PET-OMAD-S (machine-learned potential) predicts that rhombohedral ordered Sc0.8In0.2N (R-3m, No. 166) (remark: without LO-TO splitting) has a highest phonon wavenumber at q = 0 (without LO–TO splitting) of 640 cm^-1.

PBEsol predicts that orthorhombic Pd2InSb (Pmma, No. 51) (biaxially strained by -1% in the (010) plane) has a density of states N(E) averaged over approximately EF ± 0.2 eV of 0.436 states/eV per atom.

vdW-DF-cx predicts that rhombohedral ordered In0.5Ga0.5Bi (R-3m, No. 166) has a V/N of 28 Å³/atom.

PBE predicts that tetragonal CaAl2HfO6 (P4/mmm, No. 123) has a V/N of 10 Å³/atom.

MACE-MPA-0 (machine-learned potential) predicts that orthorhombic iron monoboride (FeB) (Pnma, No. 62) (+1% strain along [001], no Poisson relaxation) has an energy relative to the unstrained structure of 1.118 meV/atom and a uniaxial stress (tension positive) of 4.520 GPa.

PET-OMAD-S (machine-learned potential) gives orthorhombic TiZr2TaSi4 (Pmm2, No. 25) (uniaxial [010] strain of +1.6%) an energy relative to the unstrained structure of 1.953 meV/atom and a uniaxial stress (tension positive) of 2.450 GPa.

PBEsol gives orthorhombic vanadium(II) selenide (VSe) (Cmcm, No. 63) a V/N of 17 Å³/atom. Measurements on VSe (P63/mmc) find a volume of 16.59 Å³/atom (diffraction).

PBE+D3(BJ) predicts that portlandite CaH2O2 has a directionally averaged hole effective mass (harmonic mean) of 1.255 m_e.